Computed values

| compound | symmetry | case | experiment | functional | remark | result |
|---|---|---|---|---|---|---|
| Hf$_{4}$Fe$_{3}$Ir | P4/mmm | - | - | BEEF-vdW | doubtful: it includes the strain energy of another functional's geometry | energy of formation -0.5 eV/atom |
| Ru$_{2}$NiPt$_{8}$Au | Pmm2 | 1 + 1 superlattice | - | PBEsol | - | volume 15 Å³/atom |
| Zr$_{6}$CN | P312 | - | - | r2SCAN | - | density 6.352 g/cm³; mean distance to the nearest neighbour 2.279 Å; lattice constant a 5.711 Å; lattice constant c 5.306 Å; mean distance from Zr to its 2 nearest neighbours 2.286 Å |
| ordered Mg$_{2.5}$Cd$_{2.5}$Y | Pmmm | 1 + 1 superlattice | - | vdW-DF2 | doubtful: it includes the strain energy of another functional's geometry | energy of formation -0.1 eV/atom |
| KNaCd2Sb2 | P-3m1 | - | - | PBEsol | - | energy of formation -0.3 eV/atom |
| ordered AgAl$_{0.5}$Ga$_{0.5}$O$_{2}$ | R$\bar{3}$m | 2 + 2 superlattice | - | PBEsol | - | volume 11 Å³/atom |
| Cu$_{3}$Sn | I4/mmm | - | Cu3Sn (Cmcm): volume 14.29 Å³/atom (293 K, diffraction) | vdW-DF3-opt1 | - | volume 14 Å³/atom |
| Pt2Mo-type VNi2 | Immm | - | - | r2SCAN | - | bulk modulus 235 GPa |
| SrCoPdGa | P2$_{1}$/m | 2 + 2 superlattice | - | PBEsol | - | density of states within about 0.4 eV of the Fermi level 0.705 states/eV per atom; spin polarisation near the Fermi level -41.76 %; largest spin moment on one atom 1.100 μB |
| MnNiSi | Pnma | - | - | r2SCAN | - | volume 12 Å³/atom |
| Mo$_{4}$AlRuN$_{2}$ | P$\bar{6}$m2 | 1 + 1 superlattice | - | LDA | - | density of states within about 0.4 eV of the Fermi level 0.689 states/eV per atom |
| scandium(III) selenide | - | 2D slab, two layers, parallel, Se over Sc | - | r2SCAN | - | ionization energy 6.7 eV |
| MnSeTe | - | 2D slab, two layers, turned 180°, Se over Se | - | rVV10 | - | density of states within about 0.2 eV of the Fermi level 0.532 states/eV per atom; spin polarisation near the Fermi level 3.01 %; largest spin moment on one atom 3.011 μB; binding energy of the two layers 0.427 J/m² |
| TiPtSi$_{2}$ | Cmcm | - | - | MS-PBEl | doubtful: it includes the strain energy of another functional's geometry | energy of formation -0.6 eV/atom |
| Hf$_{2}$Al$_{3}$ | Fdd2 | - | - | PBEsol | - | energy of formation -0.4 eV/atom |
| PtAuAg$_{2}$ | R$\bar{3}$m | 1 + 1 superlattice | - | EAM (force field) | - | elastic constant C44 30.11 GPa; Poisson's ratio (Hill average) 0.377; longitudinal speed of sound in a polycrystal 3.670 km/s; transverse speed of sound in a polycrystal 1.631 km/s; elastic Debye temperature 217.2 K |